First-principles data

## AgLiSb2F12 (R-3m), 5 GPa
GGA-PBEsol results
lattice constant a: 5.393 Å
c: 29.50 Å
density ρ: 3.931 g/cm³
mean NN distance: 1.918 Å

## Mg2AsCl (R3m), at 2 GPa
GGA-PBE results
lattice constant a: 4.351 Å
c: 18.52 Å
density ρ: 2.608 g/cm³
mean NN distance: 2.521 Å
average distance from the Cl site to its 4 nearest neighbors: 2.654 Å

## Ti5SiN8 (I-4)
GGA-PBE results
lattice constant a: 7.036 Å
c: 6.974 Å
density ρ: 3.650 g/cm³
mean NN distance: 1.858 Å
shortest center-to-vertex distance in the Si coordination polyhedron: 1.777 Å
longest center-to-vertex distance in the Si coordination polyhedron: 1.777 Å

## InGaSe2 (P-6m2)
PBE+D3(BJ) results
lattice constant a: 3.892 Å
c: 16.35 Å
density ρ: 5.302 g/cm³
mean NN distance: 2.555 Å

## Al8AsP3Sb4 (R3m), uniaxial strain ε = +3% along [11-20]
GGA-PBEsol results
lattice constant a: 8.253 Å
c: 20.21 Å
density ρ: 3.569 g/cm³
mean NN distance: 2.465 Å
shortest center-to-vertex distance in the P coordination polyhedron: 2.381 Å
longest center-to-vertex distance in the P coordination polyhedron: 2.512 Å

## CoV2O4 (I4_1/amd)
PBE+U results
lattice constant a: 6.029 Å
c: 8.621 Å

## W2MoGe3Si3 (Cm), uniaxial strain ε = -1.5% along [001]
GGA-PBEsol results
lattice constant a: 7.987 Å
b-axis lattice constant: 4.611 Å
c: 7.863 Å
density ρ: 10.10 g/cm³
mean NN distance: 2.592 Å
shortest center-to-vertex distance in the W coordination polyhedron: 2.564 Å

## La2NiZnSb4 (P-4m2)
GGA-PBEsol results
lattice constant a: 4.314 Å
c: 10.34 Å
density ρ: 7.674 g/cm³
mean NN distance: 2.897 Å
shortest center-to-vertex distance in the Sb coordination polyhedron: 2.657 Å
longest center-to-vertex distance in the Sb coordination polyhedron: 3.360 Å

## PbGe (P6_3mc)
r²SCAN results
lattice constant a: 4.468 Å
c: 7.356 Å
density ρ: 7.307 g/cm³
mean NN distance: 2.739 Å
shortest center-to-vertex distance in the Pb coordination polyhedron: 2.739 Å
longest center-to-vertex distance in the Pb coordination polyhedron: 2.757 Å

## Cs2MnGe3O9 (P6_3/m)
PBE+U results
lattice constant a: 7.221 Å
c: 10.43 Å

## Ag2CuSn (P3m1)
r²SCAN results
lattice constant a: 3.066 Å
c: 8.906 Å
density ρ: 9.114 g/cm³
mean NN distance: 2.747 Å
shortest center-to-vertex distance in the Sn coordination polyhedron: 2.756 Å
longest center-to-vertex distance in the Sn coordination polyhedron: 3.075 Å

## Zn2SeTe (R-3m)
GGA-PBEsol results
lattice constant a: 3.824 Å
c: 19.31 Å
density ρ: 6.870 g/cm³
mean NN distance: 2.695 Å

## bcc Al
GGA-PBEsol results
lattice constant a: 3.214 Å
density ρ: 2.700 g/cm³
mean NN distance: 2.783 Å
expt.: Al (Fm-3m): density = 2.7 g/cm³ (cast)

## TaCrP8 (C2), +2% biaxial strain in the (001) plane
GGA-PBEsol results
lattice constant a: 5.371 Å
b-axis lattice constant: 11.23 Å
c: 5.782 Å
density ρ: 4.905 g/cm³
mean NN distance: 2.262 Å
shortest center-to-vertex distance in the P coordination polyhedron: 2.217 Å

## MoSeS (C2/m), -1% biaxial strain in the (100) plane
r2SCAN+D3(BJ) results
lattice constant a: 26.13 Å
b-axis lattice constant: 3.202 Å
c: 5.535 Å
density ρ: 6.050 g/cm³
mean NN distance: 2.433 Å
shortest center-to-vertex distance in the Mo coordination polyhedron: 2.388 Å

## GaB3N3P (Pmm2), 8 GPa
rev-vdW-DF2 results
lattice constant a: 2.788 Å
b-axis lattice constant: 5.760 Å
c: 5.046 Å
density ρ: 3.590 g/cm³
mean NN distance: 1.541 Å
shortest center-to-vertex distance in the P coordination polyhedron: 1.773 Å

## ordered PdTe0.5Se1.5 (P2_1)
GGA-PBEsol results
lattice constant a: 6.257 Å
b-axis lattice constant: 6.250 Å
c: 6.265 Å
density ρ: 7.826 g/cm³
mean NN distance: 2.566 Å
conventional unit cell angle β: 90.99 deg

## ordered In0.5Al0.5Sb (R3m), uniaxial strain ε = -3% along [0001]
GGA-PBE results
lattice constant a: 4.577 Å
c: 21.61 Å
density ρ: 4.896 g/cm³
mean NN distance: 2.718 Å
shortest center-to-vertex distance in the In coordination polyhedron: 2.814 Å
longest center-to-vertex distance in the In coordination polyhedron: 2.828 Å

## Cu2ZnSnS4 (I-4), +0.5% uniaxial strain along [001]
GGA-PBEsol results
lattice constant a: 5.372 Å
c: 10.82 Å
density ρ: 4.673 g/cm³
mean NN distance: 2.307 Å
shortest center-to-vertex distance in the S coordination polyhedron: 2.280 Å
longest center-to-vertex distance in the S coordination polyhedron: 2.443 Å
expt.: unstrained Cu2ZnSnS4 (kesterite, I-4): a = 5.428, c = 10.864 Å (powder, stoichiometric, quenched from 750 C, neutron diffraction); unstrained Cu2ZnSnS4 (tetragonal, I-4): density = 4.49 g/cm³ (directly measured density)

## In2GaAlN4 (P3m1), P3m1 order with 20% unlike pairs
GGA-PBEsol results
lattice constant a: 3.334 Å
c: 10.93 Å
density ρ: 6.034 g/cm³
mean NN distance: 1.993 Å

## Co2Cu3 (R-3m), -3% isotropic strain within the (0001) plane
GGA-PBEsol results
lattice constant a: 2.396 Å
c: 31.68 Å
density ρ: 9.758 g/cm³
mean NN distance: 2.396 Å
shortest center-to-vertex distance in the Cu coordination polyhedron: 2.396 Å
longest center-to-vertex distance in the Cu coordination polyhedron: 2.546 Å

## ZrCl4 (P2/c)
PBE+D3(BJ) results
lattice constant a: 6.325 Å
b-axis lattice constant: 7.407 Å
c: 6.208 Å
density ρ: 2.808 g/cm³
mean NN distance: 2.395 Å
conventional unit cell angle β: 108.7 deg
expt.: a = 6.361, b = 7.407, c = 6.256 Å (X-ray diffraction, on the paper's own axes), density = 2.8 g/cm³ (monoclinic)

## LiTiV2O6 (Cm)
GGA-PBEsol results
lattice constant a: 12.38 Å
b-axis lattice constant: 2.934 Å
c: 5.853 Å
density ρ: 4.069 g/cm³
mean NN distance: 1.930 Å
conventional unit cell angle β: 103.9 deg

## Pb2CGe (P63mc), +1.2% uniaxial strain along [1-100]
GGA-PBE results
lattice constant a: 4.143 Å
c: 14.15 Å
density ρ: 7.950 g/cm³
mean NN distance: 2.462 Å
shortest center-to-vertex distance in the C coordination polyhedron: 2.342 Å
longest center-to-vertex distance in the C coordination polyhedron: 2.477 Å